How well do first-principles methods describe AgCd3Zr3F20 (P63/m)?

Volume
- calculated, DFT-r2SCAN: 15.04 Å³/atom
- lab: 14.71 Å³/atom (diffraction)